## CPH6F, ultrathin sheet
r2SCAN results
remark: doubtful
ionization potential: 6.7 eV

## Al2 Ga1 Sb3 (#9)
PBEsol results
lattice constant a: 7.533 Å
lattice constant b: 13.05 Å
lattice constant c: 7.532 Å
density: 4.652 g/cm³
mean distance to the nearest neighbour: 2.656 Å
β of the conventional cell: 109.4 °

## Pt3 S2 Se4 (#156)
rev-vdW-DF2 results
remark: doubtful: it includes the strain energy of another functional's geometry
formation energy: -0.4 eV/atom

## B2 H8 Mg1, ultrathin sheet
LDA results
ionization potential: 8.5 eV

## Co6 Mo1 W1 (#187), +1% (0001) biaxial strain, out-of-plane dimension fixed
PBEsol results
density of states within about 0.2 eV of the Fermi level: 0.751 states/eV per atom
spin polarisation near the Fermi level: -8.62 %
largest spin moment on one atom: 0.350 μB
energy relative to the unstrained cell: 4.376 meV/atom
mean in-plane stress, positive in tension: 6.807 GPa

## Li2 Y1 (#227)
LDA results
Poisson's ratio (Hill average): 0.351
longitudinal speed of sound in a polycrystal: 3.900 km/s
transverse speed of sound in a polycrystal: 1.867 km/s
elastic Debye temperature: 223.8 K

## W3SnS4Te4 (P3m1)
LDA results
remark: doubtful: it includes the strain energy of another functional's geometry
formation energy: -0.4 eV/atom

## B4As3Sb (Cm)
HSE06@PBE results
calculated band gap: 1.5 eV

## pyrargyrite Ag3SbS3 (R3c), -0.8% biaxial strain in the (0001) plane
PW91 results
hole mass (harmonic mean over directions): 0.441 m_e

## Co1 F5 Sr1 (#15)
PBE+U results
volume: 16 Å³/atom

## Cl6 Rb2 W1 (#225), at a pressure of 1 GPa
MACE-MPA-0 (machine-learned potential) results
volume: 28 Å³/atom
measured: Cl6 Rb2 W1 (Fm-3m) at ambient pressure: volume = 27.42 Å³/atom (293 K, diffraction)

## Mo1 Ru1 Si4 (#67)
PBE results
density of states within about 0.4 eV of the Fermi level: 0.185 states/eV per atom

## Ag2 Al3 La1 (#191)
PBEsol results
lowest optical phonon at the zone centre (negative if imaginary): 94.83 cm⁻¹

## Al3 Pd2 (#164), at the lattice parameters of Al3Ni2
PBE results
mean distance to the nearest neighbour: 2.397 Å
mean distance from the Pd site to its 11 nearest neighbours: 2.571 Å

## Au1 Pd1 Sn8 (#21)
PBE results
density of states within about 0.2 eV of the Fermi level: 0.382 states/eV per atom

## Nb1 Se8 Ti3 (#221), at a pressure of 4.5 GPa
PBEsol results
lattice constant a: 6.174 Å
density: 6.127 g/cm³
mean distance to the nearest neighbour: 2.671 Å
mean distance from the Ti site to its 8 nearest neighbours: 2.671 Å

## cubic perovskite potassium trifluoronickelate, +1.5% isotropic strain within the (001) plane
r2SCAN results
magnetic moment: 0.0 μB/atom

## Cd3 Ni4 Si3 (#6), +0.8% isotropic strain within the (100) plane
SevenNet-l3i5 (machine-learned potential) results
volume: 15 Å³/atom

## Mn2 Ni3 Pt3 (#194)
PBE results
magnetic moment: 1.2 μB/atom

## cubic BaPtAs
PBE results
volume: 27 Å³/atom

## Fe3 Mn1 Pd2 Pt2 (#47), uniaxial [100] strain of +2.4%
MACE-MPA-0 (machine-learned potential) results
energy relative to the unstrained cell: 3.169 meV/atom
uniaxial stress, positive in tension: 3.091 GPa

## gallium monosulfide, ultrathin sheet
HSE06 results
calculated band gap: 3.4 eV

## As3 In4 P1 (#25), +1.2% isotropic strain within the (001) plane
PBEsol results
lattice constant a: 4.322 Å
lattice constant b: 8.656 Å
lattice constant c: 5.941 Å
density: 5.342 g/cm³
mean distance to the nearest neighbour: 2.604 Å
shortest distance from As to its first shell of neighbours: 2.637 Å

## Sn3Ge3Si2 (P3m1), -0.5% biaxial strain in the (11-20) plane
r2SCAN results
density of states within about 0.2 eV of the Fermi level: 0.037 states/eV per atom

## Ba1 O6 Ti3 (#123)
SevenNet-0 (machine-learned potential) results
formation energy: -2.7 eV/atom

## Ge1 Se4 Sn3 (#8)
rev-vdW-DF2 results
formation energy: -0.3 eV/atom

## beta-tin Si (I41/amd), +2% biaxial strain in the (001) plane, other dimensions held
PBEsol results
lowest optical phonon at the zone centre (negative if imaginary): 120.6 cm⁻¹

## Bi2 Na2 S3 Se1 (#44)
PBEsol results
calculated band gap: 0.7 eV

## Si4 V1 W1 (#65)
r2SCAN results
density of states within about 0.2 eV of the Fermi level: 0.304 states/eV per atom

## As1 Ga2 P1 (#156)
GW (G₀W₀@PBE) results
calculated smallest direct gap: 1.187 eV
measured: GaP0.5As0.5 (alloy, F-43m): smallest direct gap = 2.04 eV (polycrystal, 1e+17 carriers per cm³, 300 K, electroreflectance)

## Ba2TiSnO6 (Amm2)
GLLB-SC results
calculated band gap: 4.5 eV

## Se1 Te2 Zn3 (#44)
PBEsol results
remark: doubtful
static dielectric constant: 11